Calculated properties

DFT (PBEsol) predicts that the uranium copper silicide UCu2Si2 (P4/nmm) (+1% biaxial strain in the (100) plane) has a mean atomic volume of 15.3 Å^3/atom. In experiments on unstrained UCu2Si2 (I4/mmm), the volume is 15.75 Å³/atom (diffraction).
HSE06+D3(BJ) predicts that C17H15NO4 (P1) has an electron effective mass of 4.02 mₑ.
r2SCAN meta-GGA predicts that Mg3SSe2 (Immm) has an optical absorption threshold at 10 per micron of 4.520 eV, a R at 589 nm of 18.30 %, a refractive index at 589 nm of 2.495, an extinction coefficient κ (λ = 589 nm) of 0.000, a refractive index at 193 nm of 2.756 and an extinction coefficient κ (λ = 193 nm) of 2.598.
DFT (PBEsol) predicts that cobalt oxyfluoride (P4_12_12) (spins 90° spiral) has a total magnetic moment per atom of 0.00 μ_B/atom.